When SiCl$_{2}$F$_{3}$I (Cmce) (at 0.5 GPa) is calculated with r²SCAN+D3(BJ), the calculated band gap is 2.54 eV. We ran HSE06 on potassium uranate (I4/mmm) and found that its calculated band gap is 3.95 eV. We ran PBEsol on Sr$_{2}$HfO$_{4}$ (I4/mmm) (at 15 GPa) and found that its calculated band gap is 3.75 eV. In experiments on SnSSe (alloy, P-3m1), the band gap is 1.59 eV (nanostructure, diffuse reflectance). We ran GW (G0W0@PBE) on SnSSe (P6$_{3}$mc) and found that its calculated band gap is 1.38 eV. We ran r2SCAN on FeGa$_{4}$Al (I4/mcm) (+3% uniaxial strain along [110]) and found that its calculated band gap is 0.00 eV. When Ca2NbBiO6 (R3) is calculated with HSE06, the calculated band gap is 3.92 eV. We ran evGW0@r²SCAN on Si5Ge4Sn (Imm2) (at 2 GPa) and found that its calculated band gap is 0.56 eV. We ran BLYP on Pd$_{3}$S (Cmcm) (+3% uniaxial strain along [100]) and found that its calculated band gap is 0.00 eV. We ran HISS on CrPt$_{4}$Ni$_{3}$ (I4/mmm) (-1.2% uniaxial strain along [001]) and found that its calculated band gap is 0.00 eV. We ran HSE06 on GaAl$_{6}$BN$_{8}$ (P3m1) and found that its calculated band gap is 4.92 eV. Measurements on SrNb2O6 (P21/c) find a band gap of 4.18 eV (powder, UV-vis diffuse reflectance absorption edge). We ran rSCAN on strontium metaniobate (P$\bar{3}$1m) and found that its calculated band gap is 4.24 eV. We ran SCAN on Mg$_{3}$PN$_{3}$ (P6$_{3}$/mmc) and found that its calculated band gap is 0.00 eV. We ran HSE06 on Pb$_{2}$BiNbO$_{6}$ (C2/m) and found that its calculated band gap is 2.73 eV. Measurements on PbO (phase not stated) find a band gap of 2.8 eV. We ran SOGGA on lead(II) oxide (P6$_{3}$mc) and found that its calculated band gap is 1.46 eV. When Se (P3121) is measured, the band gap is 1.87 eV (trigonal). When trigonal Se (P3121) is calculated with vdW-DF2, the calculated band gap is 0.65 eV. When TaNb$_{2}$VN$_{4}$ (Pmm2) (+1% biaxial strain in the (001) plane) is calculated with LDA, the calculated band gap is 0.00 eV. When SrCd$_{2}$YTe$_{4}$ (Imma) (Imma order with 46% unlike pairs) is calculated with r2SCAN, the calculated band gap is 0.00 eV. When CTe2 (Pbcn) (at 2 GPa) is calculated with HSE06+D3(BJ) (remark: doubtful: it relaxed to a cell whose proportions differ from the given one's by over 8%), the calculated band gap is 0.00 eV. We ran GFN1-xTB (tight binding) on ordered Sn$_{0.5}$Si$_{3.5}$C (Cm) (+0.8% biaxial strain in the (001) plane) and found that its calculated band gap is 0.00 eV. We ran DD-r²SCANH on InGa$_{2}$Al$_{3}$As$_{6}$ (P3m1) (+1.6% uniaxial strain along [11-20], other dimensions held) and found that its calculated band gap is 1.27 eV. When VCrCl$_{4}$I$_{2}$ (C2/m) is calculated with HSE06 (remark: not the ground state), the calculated band gap is 1.88 eV. We ran LDA on C$_{8}$H$_{7}$ClO$_{2}$Ru (P$\bar{1}$) (+2% biaxial strain in the (001) plane) and found that its calculated band gap is 2.55 eV. When Ba$_{8}$Cu$_{3}$Au$_{3}$Zn$_{2}$ (P1) is calculated with HSEsol, the calculated band gap is 0.00 eV. When Hf4Ru5Zn (P4/mmm) is calculated with HSE06, the calculated band gap is 0.00 eV. We ran r²SCAN+rVV10 on TaCoSe5 (Cmcm) (+2.25% uniaxial strain along [100]) and found that its calculated band gap is 0.00 eV. We ran HSE06 on Si$_{6}$CSn$_{4}$Ge (P1) (-0.5% biaxial strain in the (010) plane) and found that its calculated band gap is 0.35 eV. We ran mBEEF on W$_{2}$Co$_{3}$Cu (R$\bar{3}$m) and found that its calculated band gap is 0.00 eV. When Ta$_{2}$WVTe$_{8}$ (P3m1) (+1.6% biaxial strain in the (0001) plane) is calculated with r²SCAN+rVV10, the calculated band gap is 0.00 eV. We ran LAK on ordered Sn$_{0.5}$Ge$_{0.125}$Si$_{0.375}$ (Cm) (+1.6% biaxial strain in the (001) plane) and found that its calculated band gap is 0.00 eV. We ran HSE06 on Mn$_{4}$HgO$_{5}$ (I4/m) (no spin) and found that its calculated band gap is 0.00 eV. In the lab, unstrained BaMoO4 (scheelite, I41/a) shows an optical gap of 4.3 eV (powder, solid-state synthesis at 900 C, crystallite size 154 nm, UV-Vis absorption). When scheelite-type BaMoO4 (I41/a) (+3% uniaxial strain along [100]) is calculated with DD-r²SCANH, the calculated band gap is 6.99 eV. We ran r2SCAN on C$_{6}$H$_{22}$Br$_{4}$N$_{2}$Sn (P$\bar{1}$) (on the lattice of C6H22Cl4N2Sn) and found that its calculated band gap is 4.51 eV.